Simulation summary

hybrid DFT (HSE06) run on InAs, film, in (110) orientation,, roughly 11 angstroms thick finished: EA = 3.9 eV
DFT-LDA run on (001)-oriented pyrite-type PdSe2 surface, t_film = 12.5 Å finished: WF = 5.1 eV [expt.: PdSe2 (puckered pentagonal layered, Pbca): work function 4.88 eV (film, 20 layers, Kelvin probe force microscopy)]
DFT (PBE) run on (010)-oriented beta-ZrSi surface (space group Cmcm, no. 63), t_film = 5.0 Å finished: surface energy = 1.7 J/m²
DFT (PBE) run on (10-11)-oriented hcp Cu surface (space group P63/mmc, no. 194), t_film = 7.9 Å finished: surface energy = 1.4 J/m² [expt.: Cu (Fm-3m): mean surface energy 1.67 J/m² (near melting point)]
DFT-LDA run on Ti2AgCu (space group P4mm, no. 99) (remark: doubtful: it includes the strain energy of another functional's geometry) finished: ΔHf = -0.1 eV per atom
hybrid DFT (HSE06) run on InGa4As5 (space group Imm2) finished: calculated energy band gap = 0.7 eV [expt.: Ga0.8In0.2As (alloy, F-43m): band gap 1.13 eV (film, 300 K, direct, epitaxial single crystal on (100) GaAs, n = 1e17 to 1e18 cm-3, electroreflectance)]
DFT (PBE) run on (100)-oriented Sr2MgB2S6 surface (space group C2/m, no. 12), t_film = 4.8 Å finished: EA = 1.9 eV
DFT (PBEsol) run on (100)-oriented CdZn4Se5 surface (space group I-4m2, no. 119), t_film = 6.1 Å finished: surface energy = 0.4 J/m²
DFT (r2SCAN) run on RhPd2 (space group P-3m1, no. 164), neutral V_Pd, simulation box of 27 atoms finished: average DOS within approximately ±0.4 eV of the Fermi level = 1.602 states/eV per atom
HSE06@PBE run on Hf2GeSiO8 (space group C2), neutral O vacancy (next to 1 Ge), 24-atom cell finished: calculated largest spacing between adjacent energy levels near the Fermi level = 4.486 eV, calculated energy separation between the highest filled and lowest empty states = 4.486 eV
DFT (PBE) run on MnNbAs2, film, in (10-10) orientation,, approx. thickness 9 Å, P instead of the outermost As finished: average DOS within approximately ±0.2 eV of the Fermi level = 0.710 states/eV per atom, electron spin polarization in an energy window around EF = -25.42 %, highest spin magnetic moment among all atomic sites = 3.275 μ_B
hybrid DFT (HSE06) run on WMoSTe3 (space group C2/m, no. 12) finished: calculated minimum vertical band gap = 1.386 eV
HSE06@PBE run on β-Si3N4 (space group P63/m), (0001) surface, 5.8 Å film finished: ionization energy = 7.1 eV
PBE+D3(BJ) run on Bi2Sb2SeSTe4 (space group Cm, no. 8), 2D sheet, layer count 2 (remark: doubtful) finished: ionization energy = 5.6 eV
DFT (PBEsol) run on HfTiNbN3 (space group I4mm), neutral N vacancy (next to 4 Hf, 1 Nb and 1 Ti), 30-atom cell finished: average DOS within approximately ±0.4 eV of the Fermi level = 0.383 states/eV per atom
PBE0@PBE run on (100)-oriented PbSbS2Br surface (space group C2/m, no. 12), t_film = 20.5 Å finished: calculated minimum vertical band gap = 2.115 eV
DFT-LDA run on (11-20)-oriented FePd surface (space group R-3m, no. 166), t_film = 6.8 Å finished: magnetic moment = 1.7 Bohr magnetons per atom
DFT (PBEsol) run on (11-20)-oriented K4SeTe surface (space group R-3m, no. 166), t_film = 11.1 Å finished: EA = 1.9 eV
SevenNet-l3i5 (machine-learned potential) run on Hf3Zr2C5 (space group Immm) finished: volume = 13 A^3/atom
DFT (PBE) run on Zn2SnSiN4 (space group Pc, no. 7) finished: average electron effective mass = 0.18 m0
DFT (PBEsol) run on (010)-oriented orthorhombic PdGe surface, t_film = 7.2 Å finished: avg. NN distance rNN = 2.455 Å, distance between the top and bottom atomic planes of the slab = 5.274 Å, minimum atomic pair distance r_min = 2.434 Å
DFT-LDA run on (100)-oriented WTiO4 surface (space group Pmma, no. 51), t_film = 7.9 Å finished: WF = 4.9 eV
DFT (PBEsol) run on InGa2AlO6 (space group R3, no. 146), Cd_In, site fraction 1/4 finished: calculated largest spacing between adjacent energy levels near the Fermi level = 2.460 eV, calculated energy separation between the highest filled and lowest empty states = 0.000 eV
RPBE run on FeTi2S4 (space group C2/m), (001) surface, 10.0 Å film (remark: doubtful: it includes the strain energy of another functional's geometry) finished: surface energy = 1.3 J/m²